DFT results

formula	symmetry	system	functional	calculated minimum vertical band gap [eV]	observed
SrHfO₃	R3m, No. 160	-	GLLB-SC	7.109	SrHfO3 (Pnma): band gap = 6.1 eV (film, spectroscopic ellipsometry)
SrAl2HfO6	R32	at 4 GPa	PBEsol	3.896	-
KMgSb	P4/nmm, No. 129	(110) in-plane biaxial strain of -4.5%, no out-of-plane cell relaxation	HSE06@PBE	1.929	-
KLaHf₂O₆	P4/mmm, No. 123	-	PBEsol	3.673	-